Calculated properties

| compound | space group | system | theory | volume [Å3/atom] | measured |
|---|---|---|---|---|---|
| Ba2ReO4 | I4/mmm | - | r2SCAN meta-GGA | 16 | - |
| CaCu5-type LaCu5 | - | - | r2SCAN meta-GGA | 16 | - |
| Tl3VCl5 | P63/mcm | - | r2SCAN+rVV10 | 26 | - |
| TlCuAu2S2 | P-31m | - | HSE06 hybrid DFT | 27 | - |
| Cs2MgPb | P4/nmm | - | r2SCAN meta-GGA | 54 | - |
| beryllium chromate (BeCrO4) | I-4 | - | r2SCAN+U | 15 | - |
| Ba3Nb2O8 | C2 | - | r2SCAN meta-GGA | 17 | Ba3Nb2O8 (R-3m): volume = 17.29 Å³/atom (diffraction) |
| PbMnF6 | R-3 | - | r2SCAN+U | 15 | - |
| WRu3Ga2 | Cmcm | no spin | r2SCAN meta-GGA | 14 | - |
| LiPN2 | I-42d | - | r2SCAN+rVV10 | 9 | volume = 9.31 Å³/atom (diffraction) |
| BaMg5Sb4 | P-3m1 | - | HSEsol | 28 | - |
| FeRuO(PO4) | C2/c | - | r2SCAN+U | 11 | - |
| Cs4Au2(CN)Cl | Cm | - | r2SCAN+rVV10 | 32 | - |
| BaSnCl6 | P63/m | - | r2SCAN+rVV10 | 29 | - |
| Cs3Au(CN)2 | P-3m1 | - | r2SCAN meta-GGA | 29 | - |
| thallium monosulfide (TlS) | C2 | - | r2SCAN meta-GGA | 29 | TlS (I4/mcm): volume = 25.76 Å³/atom (diffraction) |